Simulation summary

According to r²SCAN, an atomically thin sheet of BN (boron nitride) in P-6m2 (5L) has a calculated E<sub>gap</sub> of 4.96 eV. In experiments on BN (P-6m2), the optical gap is 5.83 eV (film, 1 layer, UV-vis absorption).
At the HSEsol level, SnGe2Si9 in P31m shows a calculated E<sub>gap</sub> of 0.78 eV.
According to GGA-PBE, C1 Hf4 N4 Ti1 in Cm has a lattice parameter along the a axis of 5.528 Å, a b-axis length of 3.192 Å and a c-axis length of 13.10 Å.
At the LDA level, an atomically thin sheet of In2 S1 Se1 in P3m1 (2L) (remark: doubtful) shows an ionization energy of 5.90 eV.
At the r²SCAN level, Ca2N in R-3m shows a cell volume per atom of 24.1 Å3/atom. In the lab, it shows a volume of 24.02 Å³/atom (298 K, diffraction).
According to GGA-PBEsol, c-boron phosphide (110) (slab thickness = 20.8 Å) has an electron affinity (EA) of 5.21 eV.
At the PBE+D3(BJ) level, Fe1 S2 Te2 V1 in Cm shows a lattice parameter along the a axis of 12.14 Å, a b-axis length of 3.347 Å, a c-axis length of 5.639 Å, a density ρ of 6.251 g/cm^3, an average nearest-neighbour interatomic distance of 2.390 Å and a lattice angle β of the conventional cell of 98.83 degrees.
At the WC level, Al1 Cd1 Cu1 Mn1 (110) in P4mm (slab thickness = 8.0 Å) shows a magnetic moment of 0.74 μB per atom.
According to SevenNet-0 (machine-learned potential), the (11-20) surface of Mg2ZnO3 in P-3m1 (6.0 Å film) has a surface energy per unit area of 1.85 J m⁻².
According to GGA-PBEsol, a H<sub>i</sub><sup>0</sup> center in tetragonal diplatinum silicide (Pt-rich environment, 24 atoms per supercell) has an E<sub>f</sub> of 1.17 eV.
According to GGA-PBE, Al1 N5 Sc4 in C2/m has a minimum interatomic distance of 2.150 Å.
According to GGA-PBEsol, a Br<sub>S</sub> center in zincblende zinc sulfide (1 out of 16) has a lattice parameter along the a axis of 5.415 Å, a mean distance between the dopant and its 4 nearest neighbours of 2.634 Å and a relative change in volume per atom of 3.241 %.